Benchmark for RbAuBr3 (C2/m)

### Volume
| source | value | notes |
|---|---|---|
| SevenNet-0+D3(BJ) (machine-learned potential) | 32.68 Å³/atom | calculated |
| GGA-PBE | 36.54 Å³/atom | calculated |
| r2SCAN meta-GGA | 34.01 Å³/atom | calculated |
| r2SCAN+rVV10 | 32.43 Å³/atom | calculated |
| GGA-PBEsol | 32.36 Å³/atom | calculated |
| PBE0 | 37.1 Å³/atom | calculated |
| PW91 | 36.22 Å³/atom | calculated |
| expt. | 33.93 Å³/atom | diffraction |